Calculations on Li8VO6 [R-3] with r2SCAN meta-GGA yield a maximum local spin moment of 1.014 μB. Calculations on CsMnZn3F9 [P-6c2] with r2SCAN meta-GGA yield a maximum local spin moment of 4.630 μB. With DFT (PBEsol), we obtain for Dy2IrNi [Fm-3m] (+0.5% [001] uniaxial strain) a maximum local spin moment of 4.691 μB. Calculations on trirutile cobalt(II) tantalate (+0.75% [100] uniaxial strain) with RPBE yield a maximum local spin moment of 2.590 μB. With DFT-LDA, we obtain for an ultrathin sheet of MnBi2S4 a maximum local spin moment of 4.103 μB. With WC, we obtain for cobaltous carbonate [R-3c] (FM ordering) a maximum local spin moment of 2.598 μB. Calculations on Gd3MoC7 [Cmcm] with PBE+U yield a maximum local spin moment of 6.990 μB. Calculations on CdCuAl4O8 [F-43m] (+2% equibiaxial strain in (001), other strain components zero) with vdW-DF yield a maximum local spin moment of 0.574 μB. Calculations on Ba2BiIrO6 [Fm-3m] with DFT (PBEsol) (remark: doubtful) yield a maximum local spin moment of 1.127 μB. With PBE+U, we obtain for Eu12Pd6Ge [Im-3] a maximum local spin moment of 6.800 μB. Calculations on TiNbO4 [P-421m] with HSE03 yield a maximum local spin moment of 0.546 μB. With DFT (PBE), we obtain for MnVO3 [R-3] a maximum local spin moment of 4.096 μB. Calculations on KCoO2 [I-4] ((001) plane strained biaxially by +1.5%) with DFT (PBE) yield a maximum local spin moment of 2.168 μB, an elastic strain energy of 1.513 meV per atom and an average in-plane normal stress (+ tensile, − compressive) of 1.194 GPa. With PBE+U, we obtain for Sr3V2IrO9 [C2/c] a maximum local spin moment of 0.960 μB. With DFT (PBEsol), we obtain for corundum-type chromium sesquioxide (-2.25% [0001] uniaxial strain) a maximum local spin moment of 2.532 μB, an elastic strain energy of 2.786 meV per atom and a uniaxial stress σ (positive in tension) of -4.056 GPa. As measured, unstrained Cr2O3 (R-3c) has an ordered moment of 2.48 μB (for Cr, spherical neutron polarimetry). With r2SCAN meta-GGA, we obtain for ordered Cs1.5Rb0.5VF6 [P-4m2] a maximum local spin moment of 0.960 μB.